Br12K4OTi4 (space group C2/m, no. 12) by r2SCAN+U+rVV10 shifted to the HSE06 gap => refractive index at long wavelengths 1.96, electronic permittivity 3.85, birefringence at long wavelengths 0.304, birefringence at 589 nm 0.746, onset of direct absorption at 1 per μm 1.97 eV, calculated onset above band gap 0.02 eV
CaCu5In (space group I-4m2) by r2SCAN => electrons per atom (filled shells, Cu 3d) 9.8, band centre from the Fermi level (filled shells, Cu 3d) -3.02 eV, electrons per atom (filled shells, In 5s) 1.4, band centre from the Fermi level (filled shells, In 5s) -6.50 eV, electrons per atom (filled shells, In 5p) 3.0, band centre from the Fermi level (filled shells, In 5p) -3.44 eV
RbUTaO6 (rubidium uranium tantalum oxide) (space group Imma, no. 74) by r2SCAN => electron density of states mass 22 m_e, effective density of conduction states at 300 K 2.7e+21 per cm³, distance to the next conduction band 0.00 eV, hole mass 2.6 m_e, hole density of states mass 5.6 m_e, effective density of valence states at 300 K 3.3e+20 per cm³
Mg4PtSi2 (magnesium platinum silicide) (space group R-3m, no. 166) by r2SCAN => shear modulus 37.8 GPa, Young's modulus 95.6 GPa, Poisson ratio 0.27, density 4.10 g/cm³, hydrostatic bulk modulus 67.5 GPa, universal anisotropy index 0.38
UOs2Si2 (uranium osmium silicide) (space group I4/mmm, no. 139) by r2SCAN => plasma frequency 2.92 eV, rms Fermi velocity 3.03 ×10⁵ m/s, resistivity times mean free path 19.2 ×10⁻¹⁶ Ω m², lowest plasma frequency 2.51 eV, highest plasma frequency 3.61 eV, resistivity times mean free path along best axis 13.3 ×10⁻¹⁶ Ω m²
B2CoO16S4 (space group P21/c, no. 14) by r2SCAN+U => energy above hull 0.0 meV/atom, density 2.85 g/cm³
Cs2TiW3O12 (cesium titanium tungsten oxide) (space group R-3m, no. 166) by r2SCAN with spin–orbit coupling => r2SCAN gap with the coupling 2.76 eV; vs expt.: CsTi0.5W1.5O6 (alloy, Fd-3m): band gap 3.5 eV (diffuse reflectance)
AmCr2La3O12V2 (space group P2, no. 3) by r2SCAN+U shifted to the HSE06 gap => refractive index at long wavelengths 2.31, electronic permittivity 5.32, refractive index at 589 nm 2.37, birefringence at long wavelengths 0.122, birefringence at 589 nm 0.629, onset of direct absorption at 1 per μm 1.99 eV
Sr3Ca2Al9 (space group R-3m) by r2SCAN => reflectance (450 nm) 60 %, reflectance (550 nm) 56 %, reflectance (633 nm) 54 %, reflectance (650 nm) 54 %
La2Rh3PtGe4 (space group P-4m2) by r2SCAN => reflectance (450 nm) 43 %, reflectance (550 nm) 42 %, reflectance (633 nm) 49 %, reflectance (650 nm) 51 %
LiSr2PuSe4 (lithium strontium plutonium selenide) (space group P2/m, no. 10) by r2SCAN+rVV10 => net magnetic moment 0.0 μB/atom
Ba3Ti2S7 (barium titanium sulfide) (space group I4/mmm, no. 139) by r2SCAN => mean Bader basin volume (Ba) 26.2 Å³, mean Bader basin volume (Ti) 8.8 Å³, mean Bader basin volume (S) 27.9 Å³